Calculated properties

PBEsol gives Rb2MnBr4 (Fmmm) (-2% uniaxial strain along [001]) a calculated band gap of 1.96 eV.
HSE12 predicts that BaGeBr6 (Fm-3m) has a calculated band gap of 2.17 eV.
PBEsol predicts that trigonal Cd6Se5Te (P-3m1) has a calculated band gap of 0.00 eV.
LDA gives YBO3 (R-3c) a calculated band gap of 5.03 eV.
SCAN predicts that orthorhombic ZrCrSi4C6 (Pmm2) (-3% uniaxial strain along [001]) has a calculated band gap of 0.00 eV.
HSEsol gives infinite-layer LaNiO2 a calculated band gap of 0.00 eV.
When TaO2 (P42/mnm) is measured, the band gap is 0.3 eV (film, spectroscopic ellipsometry). LDA predicts that TaO2 (P21/c) has a calculated band gap of 0.00 eV.
HSE06+D3 predicts that phenanthrene (C14H10) (at 3 GPa) has a calculated band gap of 3.39 eV.
HSE06 gives triclinic LuSeO3F (P-1) (-1.5% biaxial strain in the (001) plane, other dimensions held) (remark: doubtful) a calculated band gap of 5.44 eV.
AM05 gives hexagonal iron aluminum germanide Fe6AlGe2 (P-62m) a calculated band gap of 0.00 eV.
SCAN gives MoTiS2Se2 (P-6m2) a calculated band gap of 0.00 eV.
r2SCAN gives K2AgCl (Cmcm) (+2.25% shear strain between [001] and [100]) a calculated band gap of 0.00 eV.